DFT results

When VWS4 (P-3m1) is calculated with LDA, the mean density of states in a window of roughly ±0.4 eV centred on EF is 0.381 states/eV per atom, the near-EF spin polarization is -3.45 % and the largest atomic spin magnetic moment is 0.209 Bohr magnetons. When cubic Ni3O4 (Fd-3m, No. 227) is calculated with LDA (remark: not the ground state; doubtful), the mean density of states in a window of roughly ±0.4 eV centred on EF is 0.590 states/eV per atom. We ran PBEsol on rhombohedral Ti3Mo3Co7 (R3m, No. 160) ((11-20) in-plane biaxial strain of -1.5%) and found that its mean density of states in a window of roughly ±0.4 eV centred on EF is 1.178 states/eV per atom and its mean in-plane stress σ∥ (positive = tensile) is -7.467 GPa. When tetragonal CoPdSi4 (I4_1/amd, No. 141) is calculated with PBE, the mean density of states in a window of roughly ±0.4 eV centred on EF is 0.216 states/eV per atom. We ran PBE on trigonal Hf5NbN6 (P-3m1, No. 164) ((0001) in-plane biaxial strain of +0.5%) and found that its mean density of states in a window of roughly ±0.4 eV centred on EF is 0.327 states/eV per atom, its strain energy per atom is 0.764 meV per atom and its mean in-plane stress σ∥ (positive = tensile) is 2.324 GPa. We ran PBE on monoclinic RuIr3O8 (C2/m, No. 12) (+4.5% [001]/[100] shear strain) and found that its mean density of states in a window of roughly ±0.4 eV centred on EF is 0.472 states/eV per atom. When hexagonal La5Pb3 (P6_3/mcm, No. 193) (under biaxial strain of +2.4% in the (0001) plane, other dimensions fixed) is calculated with PBE, the mean density of states in a window of roughly ±0.4 eV centred on EF is 1.159 states/eV per atom, the strain energy per atom is 14.57 meV per atom and the mean in-plane stress σ∥ (positive = tensile) is 2.581 GPa. When hexagonal Mg2Ni (P6_222, No. 180) is calculated with PW91, the mean density of states in a window of roughly ±0.4 eV centred on EF is 0.493 states/eV per atom. We ran PBEsol on rhombohedral IrCo (R-3m, No. 166) and found that its mean density of states in a window of roughly ±0.4 eV centred on EF is 1.224 states/eV per atom and its largest atomic spin magnetic moment is 1.618 Bohr magnetons. When Ta10Ge3Si3 (Fmm2) (+0.8% uniaxial strain along [100]) is calculated with PBEsol, the mean density of states in a window of roughly ±0.4 eV centred on EF is 0.378 states/eV per atom. We ran LDA on HfFe6Ge6-type LuMn6Sn6 and found that its mean density of states in a window of roughly ±0.4 eV centred on EF is 0.674 states/eV per atom, its near-EF spin polarization is -8.11 % and its largest atomic spin magnetic moment is 2.173 Bohr magnetons. In experiments on it, the ordered moment is 2.15 μB (for Mn, roughly, at 2 K, by neutron diffraction). We ran LDA on hexagonal NbWMo2S8 (P-6m2, No. 187) and found that its mean density of states in a window of roughly ±0.4 eV centred on EF is 0.186 states/eV per atom. We ran GFN1-xTB (tight binding) on trigonal NbMoSe2S2 (P3m1, No. 156) (P3m1-type order, 10% pairs of dissimilar atoms) and found that its mean density of states in a window of roughly ±0.4 eV centred on EF is 0.504 states/eV per atom and its energy measured from that of the P3m1 ordering with an unlike-pair fraction of 40% is 22.29 meV per atom. When monoclinic WMo3N4 (P2/m, No. 10) is calculated with AM05 (remark: doubtful: the cells may differ in a second way, such as a distortion that only some of them made, so their differences needn't come from the stated change), the mean density of states in a window of roughly ±0.4 eV centred on EF is 0.454 states/eV per atom and the energy per atom referenced to the P63mc atomic arrangement is 6.910 meV per atom. When PdSe2 (Pa-3) (-2.4% uniaxial strain along [110], other dimensions held) is calculated with PBE, the mean density of states in a window of roughly ±0.4 eV centred on EF is 0.577 states/eV per atom. When monoclinic W3NbO8 (P2/m, No. 10) is calculated with r2SCAN, the mean density of states in a window of roughly ±0.4 eV centred on EF is 0.340 states/eV per atom.